Calculated properties

stibioclaudetite (SbAsO₃) by a fit to the RPA's screening (on r2SCAN's bands) -> inverse screening length μ 1.30 Å⁻¹
CsCl-type TaMo(110) by r2SCAN meta-GGA -> surface formation energy 2.90 J/m2
Te₈S (C2), temperature: 600, bands: hse06, carriers: holes, doping: 19 by r2SCAN's bands fitted to HSE06's (with spin-orbit coupling) -> band gap used in the calculation (HSE06 with spin-orbit coupling) 0.47 eV
ordered Na₀.₅Li₀.₅VMoO₆ (P1) by r2SCAN+rVV10 -> density ρ 4.15 g/cm3, energy of cohesion 5.57 eV atom⁻¹
ordered Sc₂Se₀.₅S₂.₅ (Pmmm), temperature: 300, grain: 20 by Boltzmann equation in r2SCAN+rVV10 -> orientation-averaged phonon thermal conductivity at 300 K from r²SCAN Boltzmann transport calculations 9.26 W/m·K, r2SCAN BTE phonon thermal conductivity κph in the direction of poorest heat conduction at 300 K 5.65 W/m·K, ratio of κL in the most conductive direction to that in the least conductive at 300 K (Boltzmann transport, r²SCAN) 2.17, mean relative phonon linewidth at 300 K (BTE, r2SCAN) 1.28 %, off-diagonal fraction κOD/κL at 300 K (BTE, r2SCAN) 2.23 %, average κ_lat (r2SCAN+vdW, 300 K, grain size 20 nm) 3.7 W/m·K
YbMg2Nb6O11 (P-3m1) by r2SCAN meta-GGA -> bulk modulus B0 191 GPa
Sn₃S₄ (C2/m) by r2SCAN+rVV10 -> atomic volume 24.2 Å³/atom
Bi₂Sn₃Te₆(101̄) (C2/m) by r2SCAN+rVV10 -> surface formation energy 0.29 J/m2
ordered Sn₀.₇₅Ge₀.₂₅O (R3) by HSE06, on the structure from r2SCAN+rVV10 -> optical dielectric constant ε∞ calculated with HSE06 6.64
ZnSi6C6 (P-3m1), no spin by HSE06 hybrid DFT -> E_f -0.11 eV atom⁻¹
MgGe₄Se₂ (R3̄m) by HSE06+D3 -> E_f -0.49 eV atom⁻¹
Sm₂B₄O₉ (P1̄) by an optimally tuned hybrid (PBE-based) (remark: 4f levels left out) -> calculated direct–fundamental bandgap difference (optimally tuned hybrid functional) 0.03 eV, optimally tuned αSR 30.6 %, mean-square spread of the Wannier orbital chosen for optimal tuning 1.17 Å²
GdSbSiO6 (P312) by r2SCAN meta-GGA -> calculated bandgap energy 4.62 eV
LaBi₂Al₅S₁₂ (I4₁/acd) by r2SCAN meta-GGA -> calculated bandgap energy 2.48 eV
AlTi₃Nb₂N₃ (P4/mmm), spin-orbit: if heavy by r2SCAN meta-GGA -> logarithmic average phonon frequency ω_log in r2SCAN, including any spin-orbit correction 24.9 meV, defect-free London length λL 51 nm, r2SCAN superconducting coherence length in the clean limit, including any spin-orbit correction 102 nm, relative spread of the superconducting gap over the Fermi surface (r2SCAN, with any SOC correction) 77 %, product λ⟨ω²⟩ of EPC constant and mean square phonon frequency in r2SCAN, with any SOC correction 702 meV²
Zr₃N₄ (Pnma) by HSE06 hybrid DFT -> E_f -1.69 eV atom⁻¹
NaCaLa₆Al₁₂Th₈Si₁₂O₂₀ (R3̄m) by r2SCAN meta-GGA -> net magnetic moment μ 0.00 μB/atom
NaVN2 (I-42d) by HSEsol -> atomic volume 13.1 Å³/atom
Rb4Re2O9 (P21) by r2SCAN0 -> εs 6.0
CsCuO (I4/mmm), temperature: 300 by HSE06 hybrid DFT -> HSE06 BTE lattice thermal conductivity κL in the best-conducting direction at 300 K 0.91 W/m·K, Tr(κL)/3 of the isotope-pure crystal at 300 K from the phonon Boltzmann equation with HSE06 0.88 W/m·K, fractional four-phonon scattering rate Γ4/Γ_tot of heat-carrying phonons at 300 K from the HSE06 Boltzmann transport equation (BTE) 15.0 %, phonon MFP at 50% of cumulative κL at 300 K from the HSE06 Boltzmann transport equation 9.1 nm, a-axis lattice thermal conductivity at 300 K (BTE, HSE06) 0.86 W/m·K, lattice contribution to the thermal conductivity along b at 300 K (Boltzmann transport, HSE06 hybrid functional) 0.86 W/m·K
Hf₂Ni(111) (I4/mcm), no spin by r2SCAN meta-GGA -> E_vac − EF 3.81 eV
alpha-SnSe (Pnma) by HSE06 hybrid DFT -> calculated bandgap energy 1.19 eV [observed: band gap = 0.9 eV (Pnma, indirect)]
Zn₃SeS₂ (Imm2) by HSE06 hybrid DFT -> calculated lowest direct bandgap 2.92 eV, calculated band-gap energy (incl. SOC) 2.87 eV
ordered In₀.₂Ga₀.₈N (I4̄m2), temperature: 300 by r2SCAN meta-GGA -> κL along the highest-κ direction at 300 K (r2SCAN, BTE) 107.71 W/m·K, direction-averaged phonon thermal conductivity of the isotopically pure crystal at 300 K from the Boltzmann transport equation with r2SCAN 105.12 W/m·K, four-phonon contribution to the total scattering rate of heat-carrying phonons at 300 K (BTE, r2SCAN) 5.0 %, MFP below which phonons contribute 50% of κ_lat at 300 K (r²SCAN, BTE) 156.3 nm, aa component of the lattice thermal conductivity tensor at 300 K (BTE with r2SCAN force constants) 107.71 W/m·K, κph(300 K) parallel to b from the Peierls–Boltzmann equation at the r²SCAN level 107.71 W/m·K [observed: In0.2Ga0.8N (alloy, P63mc): thermal conductivity = 4.7 W/(m K) (film, doped, 125 nm, along c, 295 K, time-domain thermoreflectance)]